Computed values

double perovskite LiLa2NbO6 was studied in GW (G0W0@r2SCAN), where its theoretical smallest valence-to-conduction band separation at the same k-point equals 5.53 eV, its theoretical band gap in the presence of spin-orbit coupling equals 5.43 eV and its theoretical minimum direct band gap with spin-orbit coupling equals 5.52 eV.

calcium iridium antimonide (Ca4IrSb) (space group C2/c, no. 15) was studied in DFT (r2SCAN), where its Ir-site Vzz equals -30.7 ×10²¹ V/m², its EFG asymmetry parameter η at the Ir site equals 0.41, its magnitude of CQ(Ir) equals 606 MHz, its Ir NQR frequency ν_NQR (highest line) equals 312 MHz, its Sb-site Vzz equals 8.98 ×10²¹ V/m² and its EFG asymmetry parameter η at the Sb site equals 0.01.

Mg4Pd7Pt intermetallic (space group P-1, no. 2) was studied in DFT (r2SCAN), where its Pt-site Vzz equals 11.8 ×10²¹ V/m² and its EFG asymmetry parameter η at the Pt site equals 0.84.

Ag2IrF8 (space group C2/m) was studied in r2SCAN+rVV10, where its Ag-site Vzz equals -7.57 ×10²¹ V/m², its EFG asymmetry parameter η at the Ag site equals 0.38, its Ir-site Vzz equals 25.0 ×10²¹ V/m², its EFG asymmetry parameter η at the Ir site equals 0.29, its magnitude of CQ(Ir) equals 493 MHz and its Ir NQR frequency ν_NQR (highest line) equals 250 MHz.

P4/mmm TiAlN2(001) [rock salt (100)] on R3m GeTe(11-20) was studied in r2SCAN+rVV10 with HSE06 band edges (remark: this method failed a lab check: a barrier's change between two metals on one substrate), where its Schottky barrier to the conduction band equals 0.21 eV and its Schottky barrier to the valence band equals 0.39 eV.

Within DFT (r2SCAN), the 197Au Mössbauer parameters of CaMgAu4 intermetallic (space group P6/mmm, no. 191) is found to have a QS(Au) of 2.18 mm/s, an Au-site Vzz of 20.6 ×10²¹ V/m² and an EFG asymmetry parameter η at the Au site of 0.00.

Within r2SCAN + spin-orbit coupling, CuAu-I-type MnPt is found to have a magnetic anisotropy constant K of 0.71 MJ/m³ and a magnetic anisotropy energy (MAE) of 0.13 meV per magnetic atom.

Ru2MnSn intermetallic (space group P4/mmm, no. 123) was studied in r2SCAN + spin-orbit coupling, where its Ru orbital moment for magnetization along the b axis equals 0.028 μB, its Mn orbital moment for magnetization along the b axis equals 0.025 μB, its Sn orbital moment for magnetization along the b axis equals 0.001 μB, its orbital moment per Mn atom (M ∥ c) equals 0.029 μB and its orbital moment per Sn atom (M ∥ c) equals 0.002 μB.

Conduction-band electrons in Ba5Ta2O9(O2) (space group C2/c, no. 15) was studied in HSE06 + spin-orbit coupling, where its thermoelectric power at 600 K and a carrier density of 1e+18 cm⁻³ equals -657 μV/K, its thermoelectric power at 600 K and a carrier density of 1e+19 cm⁻³ equals -458 μV/K, its thermoelectric power at 600 K and a carrier density of 1e+20 cm⁻³ equals -262 μV/K and its thermoelectric power at 600 K and a carrier density of 1e+21 cm⁻³ equals -93 μV/K.

Within DFT (r2SCAN), the 4H-SiC/a-Al0.8Be0.2O1.4 interface (remark: a learned potential made the glass) is found to have a dielectric layer mass density of 2.856 g cm⁻³ and a high-frequency dielectric constant of the insulator of 2.664.

Within DFT (r2SCAN), yttrium platinum carbide (Y6Pt2C) (space group P21/c, no. 14) is found to have a Pt-site Vzz of 20.3 ×10²¹ V/m² and an EFG asymmetry parameter η at the Pt site of 0.33.

a vertical bismuth tellurobromide/lead iodide heterostructure of monolayers was studied in r2SCAN+rVV10 with HSE06 band edges, where its CBO (BiTeBr relative to PbI2) equals -1.370 eV.

the ZnS0.1875Se0.3125Te0.5–Al0.375Ga0.625As0.375Sb0.625 heterointerface on a (110) InAs0.3125P0.6875 substrate was studied in HSE06 + spin-orbit coupling (remark: this method failed a lab check: barrier for electrons), where its CBO (Al0.375Ga0.625As0.375Sb0.625 relative to ZnS0.1875Se0.3125Te0.5) equals 0.184 eV.

Within r2SCAN + spin-orbit coupling, sodium lithium vanadium chloride (Na4LiVCl8) (space group Cmmm, no. 65) is found to have a magnetic anisotropy constant K of 0.0005 MJ/m³ and a magnetic anisotropy energy (MAE) of 0.0010 meV per magnetic atom.

Within r2SCAN+rVV10, tetragonal niobium arsenide (001)/rhombohedral Ba3W2O9(11-20) (remark: this method failed a lab check: work of separation) is found to have a work per unit area to separate the interface into two free surfaces of 0.39 J/m2.

barium strontium platinum oxide (Ba3SrPt2O9) (space group P-3m1, no. 164) was studied in hybrid DFT (HSE06), where its maximum absolute local magnetic moment on Pt (atomic-sphere integration) equals 0.43 μB and its maximum absolute local magnetic moment on O (atomic-sphere integration) equals 0.16 μB.

Within DFT (r2SCAN), BaCaAu2In2 intermetallic (space group P-3m1, no. 164) is found to have an Au-site Vzz of 20.7 ×10²¹ V/m², an EFG asymmetry parameter η at the Au site of 0.00, a magnitude of CQ(Au) of 274 MHz and an Au NQR frequency ν_NQR (highest line) of 137 MHz.

the 1L molybdenum diselenide/a-AlO1.29N0.14 interface was studied in DFT (r2SCAN) (remark: a learned potential made the glass; this method failed its lab check), where its dielectric layer mass density equals 3.122 g cm⁻³ and its high-frequency dielectric constant of the insulator equals 2.936.

Within r2SCAN + spin-orbit coupling, VCo4Ge2 (space group R-3m) is found to have a magnetic anisotropy constant K of 0.026 MJ/m³ and a magnetic anisotropy energy (MAE) of 0.0036 meV per magnetic atom.

Within r2SCAN with HSE06 band edges, vanadium substituting for aluminum in BaAl(BO3)F2 (space group P-62c, no. 190) (at the chemical potential limit most favorable to the defect) is found to have a defect formation energy with EF halfway between the VBM and CBM of 0.57 eV.

Within hybrid DFT (HSE06), Rh2AsO6 (space group Pnnm, no. 58) is found to have a theoretical Eg of 0.3 eV.

When ZrNiSn (F-43m) is measured, the band gap is 0.5 eV (half-Heusler, single crystal, angle-resolved photoemission spectroscopy). half-Heusler ZrNiSn (single point on the r2SCAN geometry) was studied in r2SCAN+DMFT at 600 K with a fixed double counting, paramagnetic, where its theoretical Eg equals 0.5 eV.

ErAu intermetallic (space group Cmcm, no. 63) was studied in DFT (r2SCAN), where its Au-site Vzz equals 21.8 ×10²¹ V/m², its EFG asymmetry parameter η at the Au site equals 0.11, its magnitude of CQ(Au) equals 289 MHz and its Au NQR frequency ν_NQR (highest line) equals 145 MHz.

Within DFT (r2SCAN), silver bismuth iridium oxide (AgBi2IrO6) (space group R3, no. 146) is found to have an Ir-site Vzz of 5.32 ×10²¹ V/m², an EFG asymmetry parameter η at the Ir site of 0.00, a magnitude of CQ(Ir) of 105 MHz and an Ir NQR frequency ν_NQR (highest line) of 52.4 MHz.